Computed values

compound	space group	case	lab value	theory	result
K2Ti(BO3)2	R-3m	-	-	DFT (r2SCAN)	magnetic moment 0.00 μB/atom
epsilon-MoO3	-	-	MoO3 (Pnma): volume 12.69 Å³/atom (diffraction)	r2SCAN+U	cell volume per atom 13.0 Å³/atom
K2In4O7	P-31m	-	-	DFT (r2SCAN)	cell volume per atom 15.3 Å³/atom
Rb3Co2O5	Cmc21	-	-	r2SCAN+U	maximum local magnetic moment 2.89 μ_B; Js 0.06 T; energy of the lowest non-ferromagnetic order relative to the ferromagnetic state -316 meV per magnetic atom
alpha-SnS	Pnma	-	density 5.08 g/cm³ (orthorhombic), cohesive energy 682 kJ/mol (heats of formation)	r2SCAN+rVV10	ρ 5.10 g/cm3; energy above the convex hull of competing phases -87 meV atom⁻¹; atomization energy per atom 3.79 eV atom⁻¹
Ti6BiSb	Pm-3	-	-	DFT (PBE)	cell volume per atom 18.2 Å³/atom
Ta2CTe2	P-3m1	-	-	DFT (PBE)	ρ 9.91 g/cm3; atomization energy per atom 6.27 eV atom⁻¹; N(EF) 0.20 per eV per atom
K3Ni2Cl2F5	I4/mmm	-	-	r2SCAN+U	computed energy band gap 4.37 eV
U2SbN2	I4/mmm	-	-	DFT (r2SCAN)	negative of the reaction energy with ice 1.19 eV per molecule
C5H4Se3	Cmc21	-	-	r2SCAN+D4	formation energy per atom 0.14 eV atom⁻¹
Ra2PbO4	I4/mmm	species: H2O	-	DFT (r2SCAN)	−ΔE_rxn for H2O uptake 1.26 eV per molecule; first-step gravimetric H2O capacity 1.2 %
Sc2Co3Si5	Ibam	-	-	DFT (r2SCAN)	ρ 4.98 g/cm3; energy above the convex hull of competing phases 14 meV atom⁻¹; N(EF) 0.49 per eV per atom
KVOF3	Amm2	-	-	r2SCAN+rVV10	formation energy per atom -3.08 eV atom⁻¹
Bi8O9Se3	Imm2	-	-	DFT (PBEsol)	formation energy per atom -1.03 eV atom⁻¹
PtPb2	I4/mmm	-	-	DFT (PBE)	cell volume per atom 26.0 Å³/atom
Li2CoOS	Pmc21	-	-	DFT (r2SCAN)	formation energy per atom -1.36 eV atom⁻¹
KLa2GaS5	I4/mcm	-	-	r2SCAN+rVV10	ρ 4.17 g/cm3; energy above the convex hull of competing phases 50 meV atom⁻¹; atomization energy per atom 5.00 eV atom⁻¹
HgCo2O4	Fd-3m	-	-	hybrid DFT (HSE06)	computed smallest direct band-gap energy Eg,dir 3.43 eV
Lu2CTe	P-3m1	-	-	r2SCAN+rVV10	magnetic moment 0.00 μB/atom
Na2Ni3O6	C2/m	-	-	r2SCAN+rVV10	maximum local magnetic moment 1.60 μ_B; Js 0.00 T; energy of the lowest non-ferromagnetic order relative to the ferromagnetic state -8 meV per magnetic atom
RbCuS	P42/m	-	-	DFT (r2SCAN)	cell volume per atom 25.4 Å³/atom
KCu3S2	P-3m1	-	KCu3S2 (C2/m): band gap 1.46 eV (powder, UV-vis absorption)	hybrid DFT (HSE06)	computed energy band gap 2.35 eV
CdI2-type VI2	-	-	-	PBEsol+DMFT at 600 K, paramagnetic	max. local √⟨m_z²⟩ (DMFT) 3.13 μ_B; maximum persistent local magnetic moment along one axis in the paramagnetic state (DMFT) 3.0 μ_B; PM-phase electronic gap within DMFT 2.2 eV
NaCr2O4	Pnma	-	-	r2SCAN+U	ρ 4.65 g/cm3; energy above the convex hull of competing phases 11 meV atom⁻¹; N(EF) 0.21 per eV per atom